Computed values

TiTa3NbC5 [R3m], +0.75% biaxial strain in the (10-10) plane by SevenNet-l3i5 (machine-learned potential) -> V/N 11.2 Å³ per atom
C5 Si4 Sn1 [R3m, no. 160], +1.5% biaxial strain parallel to (10-10), zero out-of-plane strain by PBEsol -> mean nearest-neighbour (NN) spacing 1.923 Å, shortest bond length from C to its first coordination sphere 1.872 Å, longest C–X distance (X = first-shell neighbor) 2.069 Å
Ca5 O1 Te4 [I4/mmm, no. 139] by SevenNet-l3i5 (machine-learned potential) (remark: without LO-TO splitting) -> maximum zone-center phonon frequency (no LO-TO splitting) 442 cm^-1
Ga2 Li1 Sc2 [P4/mbm, no. 127], (100) biaxial strain, ε = +2.4% by WC -> calculated energy gap 0.00 eV
LiGaSSe [I212121] by PBEsol -> calculated smallest valence-to-conduction band gap at the same k-point 2.478 eV
pyrochlore lead pyrotantalate [Fd-3m, no. 227] by mBJ -> electron effective mass m* 0.96 m₀
cubic cesium lead bromide [Pm-3m, no. 221] by PBEsol -> unit cell dimension a 5.879 Å, mass density 4.739 g/cm^3, mean nearest-neighbour (NN) spacing 3.183 Å, shortest bond length from Pb to its first coordination sphere 2.939 Å, longest Pb–X distance (X = first-shell neighbor) 2.939 Å [expt.: a = 5.874 Å (cubic perovskite); CsPbBr3 (orthorhombic, Pnma): density = 4.86 g/cm³]
MnCoTe2 [P-3m1] by PBE (remark: doubtful) -> V/N 20.1 Å³ per atom
Br1 Ga2 P1 [R3m, no. 160] by PBEsol+D3 -> electron effective mass m* 0.37 m₀
Ni2 Pt1 [I4/mmm, no. 139] by WC -> calculated energy gap 0.00 eV
alpha-HgI2 [P42/nmc] by PET-OMAD-S+D3(BJ) (machine-learned potential) -> V/N 36.5 Å³ per atom [expt.: volume = 39.46 Å³/atom (diffraction)]
Li2 O6 Ti1 W1 [R3, no. 146] by PW91 -> compression modulus 87 GPa
Mn1 Pb1 S1 Te1 [R3m, no. 160] by PBEsol (remark: not the ground state) -> V/N 32.2 Å³ per atom
TiTaO4 [P-4m2] by PBE (remark: doubtful: it includes the strain energy of another functional's geometry) -> E_form -2.70 eV per atom
lead zirconate [P4mm, no. 99], (001) biaxial strain, ε = -2% by PET-MAD-S 1.6 (machine-learned potential) (remark: without LO-TO splitting) -> maximum zone-center phonon frequency (no LO-TO splitting) 581 cm^-1
Hf2 S6 V1 [C2/m, no. 12] by PBE+D3(BJ) -> unit cell dimension a 12.90 Å, unit-cell parameter b 3.479 Å, length of lattice vector c 8.258 Å, mass density 5.577 g/cm^3, mean nearest-neighbour (NN) spacing 2.448 Å, angle β between the conventional lattice vectors a and c 105.4 deg